Calculated properties

crystal	space group	system	expt.	functional	remark	volume [Å^3/atom]
ordered Mg0.2Cd0.8Te	No. 82	-	-	PET-OMAD-S+D3(BJ) (machine-learned potential)	-	32.8
InB3As4	P-4m2	-	-	MACE-MPA-0 (machine-learned potential)	doubtful: it relaxed to a cell whose proportions differ from the given one's by over 8%	16.9
Mo4WRu3	P4/mmm	-	-	r2SCAN	-	15.1
Ag2SnSeSTe	No. 9	-	-	r2SCANh	-	28.4
ScTa3Ag4	No. 107	-	-	PBEsol	-	17.5
Mn2CSb	P63/mmc	-	-	r2SCAN	-	13.7
Ir5Al4Ge	No. 123	-	-	HSE06	-	13.6
ordered Zr2In0.5Ga0.5	No. 12	-	-	r2SCAN	-	21.4
SrMg2Ti2O7	Imm2	at 12 GPa	-	AM05+U	doubtful	10.5
BiGaF6	R-3	-0.5% biaxial strain in the (11-20) plane	-	PBEsol	-	15.1
LiRhNiIn	No. 216	-	-	r2SCAN	-	14.0
WSTe	No. 216	-	-	HSE12	-	22.2
TaIr	No. 123	-	TaIr (Pmma): volume = 15.47 Å³/atom (diffraction)	PET-OMAD-S (machine-learned potential)	-	15.6
BeZn3SeTe3	No. 38	-	-	r2SCAN	-	25.5
MgZnSn2Sb4	No. 82	under 4.5 GPa	-	r2SCAN	-	30.5
Cu2Ni3Sn2	R-3m	-	-	PBEsol	-	13.6